With r²SCAN, we obtain for monoclinic Al₈As₇Sb [Pm, no. 6] a lattice constant a of 9.671 Å, a lattice constant b of 4.048 Å, a lattice constant c of 9.671 Å, a density of 3.785 g/cm³, a mean distance to the nearest neighbour of 2.468 Å and a β of the conventional cell of 92.90 °.

With DFT-LDA, we obtain for an isolated sheet of WMoTe₄ a lattice constant a of 3.475 Å, a lattice constant b of 6.019 Å, a mean distance to the nearest neighbour of 2.696 Å and a height between the outermost atoms of 3.607 Å.

Calculations on Ga3AlO6 [R3] (-0.8% biaxial strain in the (0001) plane) with r²SCAN yield a lattice constant a of 4.891 Å, a lattice constant c of 13.39 Å, a density of 5.963 g/cm³, a mean distance to the nearest neighbour of 1.893 Å, a shortest distance from Ga to its first shell of neighbours of 1.910 Å and a longest distance from Ga to its first shell of neighbours of 2.082 Å.

Calculations on trigonal Cu₂InGaO₄ [P3̄m1, no. 164] (P = 3 GPa) with GGA-PBEsol yield a lattice constant a of 3.107 Å, a lattice constant c of 11.53 Å, a density of 6.473 g/cm³, a mean distance to the nearest neighbour of 1.890 Å, a shortest distance from Ga to its first shell of neighbours of 2.032 Å and a longest distance from Ga to its first shell of neighbours of 2.032 Å.

Calculations on monoclinic BaFeRhSi₉ [C2/c, no. 15] with GGA-PBE yield a lattice constant a of 6.257 Å, a lattice constant b of 20.92 Å, a lattice constant c of 6.203 Å and a β of the conventional cell of 90.90 °.

With GGA-PBEsol, we obtain for trigonal Cd₃ZnSe₄ [P3m1, no. 156] (ε_[112̄0] = +3%, uniaxial) a lattice constant a of 4.193 Å, a lattice constant c of 13.77 Å, a density of 5.569 g/cm³, a mean distance to the nearest neighbour of 2.558 Å, a shortest distance from Cd to its first shell of neighbours of 2.610 Å and a longest distance from Cd to its first shell of neighbours of 2.633 Å.

Experimentally, Na2SeO4 (Fddd) has a = 6.099, b = 10.163, c = 12.59 Å (diffraction, on the paper's own axes). Experimentally, unstrained Na2SeO4 (orthorhombic, Fddd) has a density of 3.213 g/cm³ (290.55 K). With GGA-PBE, we obtain for Na2SeO4 [Fddd] (+1.6% uniaxial strain along [001]) a lattice constant a of 6.159 Å, a lattice constant b of 10.33 Å, a lattice constant c of 12.98 Å, a density of 3.039 g/cm³, a mean distance to the nearest neighbour of 1.885 Å and a shortest distance from O to its first shell of neighbours of 1.676 Å.

With GGA-PBEsol, we obtain for rhombohedral Al₂PSb [R3m, no. 160] (P = 2 GPa) a lattice constant a of 4.066 Å, a lattice constant c of 20.06 Å, a density of 3.586 g/cm³, a mean distance to the nearest neighbour of 2.428 Å, a shortest distance from Sb to its first shell of neighbours of 2.570 Å and a longest distance from Sb to its first shell of neighbours of 2.631 Å.

With GGA-PBEsol, we obtain for orthorhombic BaPbTi₂O₆ [Amm2, no. 38] a lattice constant a of 7.850 Å, a lattice constant b of 5.635 Å, a lattice constant c of 5.692 Å, a density of 7.074 g/cm³, a mean distance to the nearest neighbour of 2.031 Å and a shortest distance from Ba to its first shell of neighbours of 2.769 Å.

Calculations on orthorhombic Co₃Pd [Imm2, no. 44] (ε_[100] = -2%, uniaxial) with GGA-PBEsol yield a lattice constant a of 2.517 Å, a lattice constant b of 8.225 Å, a lattice constant c of 4.427 Å, a density of 10.26 g/cm³, a mean distance to the nearest neighbour of 2.482 Å and a shortest distance from Pd to its first shell of neighbours of 2.511 Å.

Calculations on trigonal CdZnO₂ [P3m1, no. 156] with GGA-PBEsol yield a lattice constant a of 3.372 Å, a lattice constant c of 16.82 Å, a density of 6.308 g/cm³ and a mean distance to the nearest neighbour of 2.027 Å.

With GGA-PBEsol, we obtain for orthorhombic AgCu₂Sn [Pmn2₁, no. 31] (-1% isotropic strain within the (001) plane) a lattice constant a of 4.393 Å, a lattice constant b of 4.975 Å, a lattice constant c of 5.582 Å, a density of 9.628 g/cm³, a mean distance to the nearest neighbour of 2.699 Å and a shortest distance from Cu to its first shell of neighbours of 2.683 Å.

Calculations on hexagonal TaNbC₂ [P6̄m2, no. 187] (P = 5 GPa) with GGA-PBE yield a lattice constant a of 3.678 Å, a lattice constant c of 4.406 Å, a density of 9.581 g/cm³, a mean distance to the nearest neighbour of 2.124 Å, a shortest distance from C to its first shell of neighbours of 2.124 Å and a longest distance from C to its first shell of neighbours of 2.203 Å.

Calculations on trigonal InAu₂Sb₃ [P3m1, no. 156] (P = 1.5 GPa) with r²SCAN yield a lattice constant a of 4.470 Å, a lattice constant c of 10.40 Å, a density of 8.062 g/cm³, a mean distance to the nearest neighbour of 2.670 Å and a mean distance from the Au site to its 4 nearest neighbours of 2.654 Å.

With GGA-PBEsol, we obtain for MgZnSiO4 [Imma] (-1.2% uniaxial strain along [001]) a lattice constant a of 5.723 Å, a lattice constant b of 5.812 Å, a lattice constant c of 8.015 Å, a density of 4.529 g/cm³, a mean distance to the nearest neighbour of 1.779 Å and a shortest distance from O to its first shell of neighbours of 1.668 Å.

In the lab, MgNi3B2 (P6422) shows a = 4.88, c = 8.788 Å (powder X-ray diffraction). With GGA-PBE, we obtain for hexagonal MgNi₃B₂ [P6₄22, no. 181] a lattice constant a of 4.877 Å and a lattice constant c of 8.739 Å.

Calculations on monoclinic Sr₂InTaO₆ [C2/m, no. 12] with GGA-PBE yield a lattice constant a of 10.02 Å, a lattice constant b of 5.808 Å, a lattice constant c of 5.837 Å, a density of 6.792 g/cm³, a mean distance to the nearest neighbour of 2.123 Å and a β of the conventional cell of 125.3 °.

With DFT-LDA, we obtain for orthorhombic TiNbVN₃ [Imm2, no. 44] a lattice constant a of 2.954 Å, a lattice constant b of 4.212 Å, a lattice constant c of 8.956 Å, a density of 6.965 g/cm³, a mean distance to the nearest neighbour of 2.064 Å and a shortest distance from Ti to its first shell of neighbours of 2.030 Å.

Calculations on Fe2PtNi5 [Pmmm] with GGA-PBE yield a lattice constant a of 3.622 Å, a lattice constant b of 3.622 Å, a lattice constant c of 7.198 Å, a density of 10.55 g/cm³, a mean distance to the nearest neighbour of 2.516 Å and a shortest distance from Ni to its first shell of neighbours of 2.498 Å.

With PBE+D3(BJ), we obtain for trigonal In₃GaSe₂S₂ [P3m1, no. 156] (-3% isotropic strain within the (0001) plane) a lattice constant a of 3.770 Å, a lattice constant c of 16.58 Å, a density of 5.177 g/cm³, a mean distance to the nearest neighbour of 2.526 Å, a shortest distance from Se to its first shell of neighbours of 2.479 Å and a longest distance from Se to its first shell of neighbours of 2.608 Å.

With GGA-PBEsol, we obtain for MgZnO2 [P4/mmm] a lattice constant a of 3.004 Å, a lattice constant c of 4.238 Å, a density of 5.283 g/cm³, a mean distance to the nearest neighbour of 2.119 Å, a shortest distance from Mg to its first shell of neighbours of 2.119 Å and a longest distance from Mg to its first shell of neighbours of 2.124 Å.

Calculations on trigonal yttrium oxyselenide (Y₂O₂Se) [P3̄m1, no. 164] (ε_[0001] = +1%, uniaxial) with GGA-PBE yield a lattice constant a of 3.835 Å, a lattice constant c of 6.903 Å, a density of 5.454 g/cm³, a mean distance to the nearest neighbour of 2.428 Å, a shortest distance from O to its first shell of neighbours of 2.287 Å and a longest distance from O to its first shell of neighbours of 2.304 Å.

Calculations on hexagonal Ba₃SrV₂O₉ [P6₃/mmc, no. 194] with PBE+U yield a lattice constant a of 5.899 Å and a lattice constant c of 15.61 Å.

Calculations on monoclinic InGa₂BN₄ [Cm, no. 8] with GGA-PBE yield a lattice constant a of 11.39 Å, a lattice constant b of 3.153 Å, a lattice constant c of 5.534 Å, a density of 5.986 g/cm³, a mean distance to the nearest neighbour of 1.793 Å and a β of the conventional cell of 116.3 °.